- beta-MoO₃: PET-OMat-S (machine-learned potential) average volume per atom 14.1 Å3/atom; vs experimental value: MoO3 (Pnma): volume 12.69 Å³/atom (diffraction)
- ZnHfO₂F₂ (Cm, monoclinic): PBE average volume per atom 11.3 Å3/atom
- HgCdSeTe (R3m, rhombohedral): PBE average volume per atom 33.1 Å3/atom
- Ag2S (Pn-3m): SevenNet-l3i5 (machine-learned potential) average volume per atom 26.9 Å3/atom; vs experimental value: Ag2S (P21/c): volume 18.90 Å³/atom (diffraction)